Computed values

We ran HSE12 on ordered GaP0.8Sb0.2 (Cm) and found that its calculated direct gap Eg,dir is 1.819 eV. When Cs2ZrSe3 (Cmcm) is calculated with HSE06 hybrid DFT, the calculated largest energy gap near the Fermi level is 2.226 eV and the calculated occupied-unoccupied gap is 2.226 eV. When Zr substituting for Sr in SrCaGe (P31m) (1 in 9) is calculated with HISS, the calculated largest energy gap near the Fermi level is 0.312 eV, the calculated occupied-unoccupied gap is 0.312 eV, the total spin magnetic moment of the cell is 2 Bohr magnetons and the max. atomic spin moment ms is 1.105 Bohr magnetons. When a freestanding sheet of platinum(IV) sulfide (P6_3mc) (1 layer) is calculated with HSE06+D3(BJ), the calculated bandgap energy is 2.71 eV. Measurements on PtS2 (1T layered, P-3m1) find a band gap of 1.03 eV (few layers, film, 3.8 nm, 77 K, STS). When YGe2NbO6(010) (Amm2) (6.2 Å film) is calculated with HSE06 hybrid DFT, the ionization potential is 7.00 eV. When Bi substituting for Cd (site 1 of 3) in Cd3Hg5Se8 (Pm) (1 in 6) is calculated with HSE06 hybrid DFT, the energy of substitution is 2.06 eV. We ran GGA-PBEsol on NbVB (I4/mmm) (remark: without LO-TO splitting) and found that its highest phonon wavenumber at q = 0 (without LO–TO splitting) is 556 cm-1. When the neutral K vacancy (site 1 of 2) in K2NaInI4 (P2/m) (32-atom cell) is calculated with GGA-PBEsol, the total spin magnetic moment of the cell is 1 Bohr magnetons and the max. atomic spin moment ms is 0.317 Bohr magnetons.